Computed values

ScCu2InO4 (No. 10), uniaxially strained by -3% along [100]
functional: PBE+U
calculated bandgap: 1.51 eV

wurtzite boron nitride
functional: LDA
elastic tensor component C33: 1082 GPa
elastic tensor component C44: 347.7 GPa
Hill-averaged Poisson ratio: 0.117
calculated Vickers hardness (empirical relation): 61.20 GPa
longitudinal wave velocity of the polycrystalline aggregate: 16.17 km/s
transverse sound velocity v_t of the polycrystalline aggregate: 10.65 km/s
experiment: Knoop hardness = 33.3 GPa (Knoop microhardness), longitudinal speed of sound = 16 km/s (wurtzite, orientational average, inelastic X-ray scattering), transverse speed of sound = 11450 m/s (wurtzite, orientational average, inelastic X-ray scattering); BN (F-43m): Poisson's ratio = 0.12 (single crystal, dense-aggregate value from single-crystal elastic constants)

Ti3W3Al2C4 (No. 164)
functional: LAK
calculated bandgap: 0.00 eV

Ca2Ni6P5 (I4/mmm), at 6 GPa
functional: r²SCAN
calculated bandgap: 0.00 eV

VMoO5 (vanadyl molybdate) (No. 85), (001) plane strained biaxially by +2.4%
functional: r²SCAN
net spin moment: 0.14 μB/atom

CoAl3 (No. 123), (001) plane strained biaxially by +1.6%
functional: PBEsol
remark: without LO-TO splitting
maximum zone-center phonon frequency (no LO-TO splitting): 312 1/cm

SiGeO4 (Cmmm), +3% uniaxial strain along [001], other dimensions held
functional: MS2
calculated direct band gap: 2.542 eV

NaLaHf2O6 (I-42m)
functional: MACE-MPA-0 (machine-learned potential)
volume per atom: 13.5 Å3/atom